Simulation summary

Experiment gives ScRu (Pm-3m) a formation enthalpy of -89 kJ/mol (powder, direct synthesis calorimetry). DFT-PBE predicts that B2 ScRu (remark: doubtful: it includes the strain energy of another functional's geometry) has a formation energy of -0.51 eV/atom.

PET-OMAD-S (machine-learned potential) predicts that Y3Mg2Tl in P-3m1, no. 164 has a formation energy of -0.25 eV/atom.

DFT-PBEsol predicts that CuMgPdSn in F-43m, no. 216 has a formation energy of -0.40 eV/atom.

In the lab, Mn2B (I4/mcm) shows a formation enthalpy of -91.6 kJ/mol (tetragonal, 298 K). DFT (LDA) predicts that Mn2B in I4/mcm has a formation energy of -0.50 eV/atom.

DFT (LDA) predicts that MgCdSe2 in P3m1 has a formation energy of -0.89 eV/atom.

PET-MAD-S 1.6 (machine-learned potential) gives NbW2 in I4/mmm, no. 139 a formation energy of -0.03 eV/atom.

Experiment gives NaNCO (R3m) a formation enthalpy of -405 kJ/mol (298.15 K, critically evaluated thermochemical data). DFT (r2SCAN) gives NaNCO in R3m a formation energy of -1.08 eV/atom.

DFT (r2SCAN) gives TiHfCN in P3m1, no. 156 a formation energy of -1.29 eV/atom.

MACE-MPA-0 (machine-learned potential) gives Hf2TaNbC4 in P4/mmm, no. 123 a formation energy of -0.84 eV/atom.

DFT-PBE predicts that CoMoSi4 in P4/mmm, no. 123 has a formation energy of -0.30 eV/atom.

DFT-PBEsol predicts that VZrTi2N4 in P4/mmm, no. 123 has a formation energy of -1.66 eV/atom.

PET-OMAD-S (machine-learned potential) gives AgCuAl2 in P2/m, no. 10 a formation energy of -0.09 eV/atom.

PET-MAD-S 1.6 (machine-learned potential) predicts that SiSn in Imm2 has a formation energy of 0.23 eV/atom.

MACE-MPA-0 (machine-learned potential) gives PtAgCu2 in I-4m2 a formation energy of -0.01 eV/atom.

PET-OMAD-S (machine-learned potential) predicts that MgPb3S4 in Pm-3m, no. 221 has a formation energy of -0.68 eV/atom.

DFT (r2SCAN) gives VZr2CN2 in P3m1 a formation energy of -1.40 eV/atom.

DFT (r2SCAN) predicts that Cu3Ir in Pm-3m, no. 221 has a formation energy of 0.10 eV/atom.

DFT-PBEsol predicts that NaLiN2O6 in R-3, no. 148 has a formation energy of -1.08 eV/atom.

DFT-PBEsol predicts that MgAuSn in P63mc, no. 186 has a formation energy of -0.36 eV/atom.

DFT-PBE gives MgGeN2 in P3m1 (remark: doubtful: it includes the strain energy of another functional's geometry) a formation energy of -0.32 eV/atom.

DFT-PBE gives AgSn3 in I4/mmm, no. 139 a formation energy of 0.15 eV/atom.

DFT-PBEsol gives ScGaAlN3 in I4mm a formation energy of -1.14 eV/atom.

PET-OMat-S (machine-learned potential) gives InAl2N3 in I-4m2 a formation energy of -0.89 eV/atom.

DFT-PBEsol gives LiMgAgSn in F-43m, no. 216 a formation energy of -0.30 eV/atom.